Nb2S (#129) (+3% uniaxial strain along [110]) was studied in LDA, where its volume equals 16.4 Å³ per atom. Ga2PdPtTi2 (#187) (at 8 GPa) was studied in WC, where its volume equals 14.3 Å³ per atom. Within LDA, Ti3S2Se4 (#156) is found to have a volume of 19.2 Å³ per atom. Mg2CaBN3 (P63/mmc) was studied in SOGGA, where its volume equals 14.1 Å³ per atom. ZrHfBa2O6 (#123) (-2.4% biaxial strain in the (001) plane) was studied in r²SCAN, where its volume equals 14.2 Å³ per atom. Within HSE, GaRuSr2 (#160) (+0.75% biaxial strain in the (0001) plane) is found to have a volume of 33.4 Å³ per atom. Within GGA-PBEsol, ZrTiCl6 (Fm-3m) (remark: not the ground state) is found to have a volume of 28.9 Å³ per atom. Within HSE12s, Sc5SbP4 (#71) is found to have a volume of 20.0 Å³ per atom. Within SG4, AlAs (+1.5% biaxial strain in the (001) plane) is found to have a volume of 23.1 Å³ per atom. When unstrained AlAs (F-43m) is measured, the volume is 22.67 Å³/atom (diffraction). Within vdW-DF2, TiLi2F6 (#162) is found to have a volume of 10.6 Å³ per atom. Measurements on TiLi2F6 (P42/mnm) find a volume of 10.64 Å³/atom (diffraction). Li2La2Mg2Si3Ge (#5) was studied in vdW-DF2, where its volume equals 22.1 Å³ per atom. Within PBEsol+U, MoS3 (#74) is found to have a volume of 18.9 Å³ per atom. NiGe (P6/mmm) was studied in r²SCAN, where its volume equals 13.9 Å³ per atom. In experiments on NiGe (Pnma), the volume is 13.40 Å³/atom (diffraction). Within r2SCAN+rVV10, Al2Pt2LaMg (#164) is found to have a volume of 19.6 Å³ per atom. Within r²SCAN, TlYSTe (#160) is found to have a volume of 30.9 Å³ per atom. Br3F (Cmc21) (at 4 GPa) was studied in r2SCAN+D4, where its volume equals 22.7 Å³ per atom. Within HSE, Ni2Co2GeSi (#99) (remark: doubtful) is found to have a volume of 12.2 Å³ per atom. Within LAK, TaIrRhZn (I-4m2) (-0.75% uniaxial strain along [001]) is found to have a volume of 15.2 Å³ per atom. Within PET-OMAD-S (machine-learned potential), BaGeS2 (#6) is found to have a volume of 25.4 Å³ per atom. Within PET-OMat-S (machine-learned potential), NiV2Si2 (#71) is found to have a volume of 12.7 Å³ per atom. GaAuS2 (#166) was studied in LDA, where its volume equals 19.5 Å³ per atom. Cr3Si-type SnMo3 was studied in r²SCAN, where its volume equals 16.6 Å³ per atom. Within GGA-PBEsol, NbV3 (#123) is found to have a volume of 14.2 Å³ per atom. Within PET-OMAD-S (machine-learned potential), Al2NP (P-4m2) (-2.4% uniaxial strain along [100]) is found to have a volume of 14.6 Å³ per atom.